DFT results

| Compound | Symmetry | Method | Result | experiment |
|---|---|---|---|---|
| AuScS2 | R-3m | HSE06 | calculated direct band gap 3.00 eV | - |
| In2HfBr6 | R-3 | HSE06 | calculated direct band gap 3.53 eV; calculated energy gap including spin-orbit interaction 3.30 eV | - |
| ilmenite-type MnGeO3 | R-3 | HSE06 | calculated direct band gap 3.66 eV | - |
| CsCu2Se3 | C2/m | HSE06 | calculated direct band gap 0.53 eV | - |
| β-SnSe | Cmcm | r²SCAN+rVV10 | calculated direct band gap 0.58 eV | SnSe (orthorhombic layered Pmcn, Pnma): smallest direct gap 1.05 eV (300 K, polarised white-light reflection/transmission) |
| Bi2WO4(TeO3)2 | C2/c | HSE06+D3 | calculated direct band gap 4.08 eV; calculated energy gap including spin-orbit interaction 3.66 eV; density 8.02 g/cc; formation energy ΔEcp relative to the most competing phases -13 meV/atom | - |
| Bi2CdS4 | R-3m | HSE06+D3 | calculated direct band gap 1.39 eV; calculated energy gap including spin-orbit interaction 0.84 eV; density 6.75 g/cc; formation energy ΔEcp relative to the most competing phases 39 meV/atom | - |
| LaSb3O9 | Cmcm | HSE06 | calculated direct band gap 3.56 eV | - |
| Fe5(PO4)4 | P-1 | HSE06 | calculated direct band gap 1.10 eV | - |
| gamma-Li3PS4 | - | HSE06 | calculated direct band gap 3.93 eV | - |
| CdGaSbTe | R3m | r²SCANh | calculated direct band gap 0.73 eV; density 5.67 g/cc; formation energy ΔEcp relative to the most competing phases 47 meV/atom | - |
| AcSeBr | P21/c | HSE06 | calculated direct band gap 3.89 eV; calculated energy gap including spin-orbit interaction 3.78 eV | - |
| Al2Te3 | Cc | HSE06 | calculated direct band gap 2.30 eV; calculated energy gap including spin-orbit interaction 2.01 eV | Al2Te3 (hexagonal, P63mc): band gap 2.3 eV; Al2Te3 (wurtzite, P63mc): optical gap 2.2 eV (300 K) |
| Sn2Ge2O7 | P-1 | HSE06 | calculated direct band gap 3.11 eV | - |
| SrV2O6 | Pnma | HSE06 | calculated direct band gap 4.53 eV; density 4.17 g/cc; formation energy ΔEcp relative to the most competing phases 22 meV/atom | - |
| BaV2O6 | C222 | HSE06 | calculated direct band gap 4.37 eV | - |
| RbAgO | I4/mmm | HSE06 | calculated direct band gap 2.85 eV; calculated energy gap including spin-orbit interaction 2.81 eV | - |
| Sr3Ga2O6 | P2_1 | HSE06+D3 | calculated direct band gap 4.43 eV; calculated energy gap including spin-orbit interaction 4.38 eV; density 4.37 g/cc; formation energy ΔEcp relative to the most competing phases 98 meV/atom | - |
| ordered Cd0.2Zn0.8Se | R3m | HSE06 | calculated direct band gap 1.95 eV | Cd0.2Zn0.8Se (alloy, zincblende, F-43m): band gap 2.37 eV (film, 300 K, spectroscopic ellipsometry) |
| scheelite-type CaSeO4 | - | HSE06 | calculated direct band gap 5.39 eV | - |
| K2Te2O5 | P2_1/c | HSE06 | calculated direct band gap 4.77 eV; calculated energy gap including spin-orbit interaction 4.62 eV | - |
| scheelite-type HfSiO4 | I4_1/a | HSE06 | calculated direct band gap 6.89 eV; calculated energy gap including spin-orbit interaction 6.71 eV | HfSiO4 (amorphous): band gap 6.0 eV |
| NiGaO3 | P-1 | r2SCAN | calculated direct band gap 0.62 eV | - |
| Gd2O2Te | I4/mmm | HSE06 | calculated direct band gap 2.33 eV | - |